Computed values

| compound | space group | system | theory | remark | magnetization M [μB per atom] | lab value |
|---|---|---|---|---|---|---|
| CaVZnF6 | P312 | +3.6% biaxial strain in the (0001) plane | AM05 | - | 0.3 | - |
| VSeCl | P21/m | - | HSE06+D3(BJ) | doubtful: the cell isn't fully relaxed | 0.7 | - |
| cubic SrFeO₃ | - | +4.5% uniaxial strain along [001] | vdW-DF | - | 0.7 | unstrained SrFeO3 (Pm-3m): saturation moment per atom = 0.7 μB (in a saturating field, 4 K, pulsed-field magnetization along [111]) |
| rhombohedral TiO₃ | R-3m, rhombohedral | - | r²SCAN+SOC | - | 0.5 | - |
| tetragonal BaMnGe | P4/nmm, tetragonal | -3% biaxial strain in the (100) plane, other dimensions held | DFT (LDA) | - | 1.0 | - |
| rhombohedral AuCrSe₂ | R3m, rhombohedral | - | HSE12s | - | 0.8 | - |
| hexagonal Co₆ZnGaSn₄ | P6/mmm, hexagonal | - | LDA (VWN) | - | 0.2 | - |
| B19 TiAu | - | - | MS-B86bl | - | 0.5 | - |
| M'-type GdTaO₄ | - | +2% biaxial strain in the (001) plane, other dimensions held | PBEsol+SOC | - | 1.2 | unstrained GdTaO4 (C2/c): saturation moment per atom = 1.147 μB (powder, saturating magnetisation at 2 K and 9 T) |
| tetragonal CoPt₄Ni | P4/mmm, tetragonal | +1.5% uniaxial strain along [100] | DFT-HSE06 | - | 0.7 | - |
| tetragonal FeCo₂PtN | P4/mmm, tetragonal | - | DFT-HSE06 | - | 1.5 | - |
| TmBi2O4Br | P4/mmm | - | v2-sregTM | - | 0.2 | - |
| NiAl2S4 | C2/m | on the lattice of NiGa2S4 | PBEsol+U+SOC | - | 0.0 | - |
| trigonal CrCdGaF₆ | P312, trigonal | - | DFT-r2SCAN | - | 0.3 | - |
| Cr2FeAl | Pmmm | +1.2% biaxial strain in the (001) plane | optB88-vdW+SOC | doubtful | 0.2 | - |
| cubic Nd₃SiN | Pm-3m, cubic | - | LDA+U | - | 1.9 | - |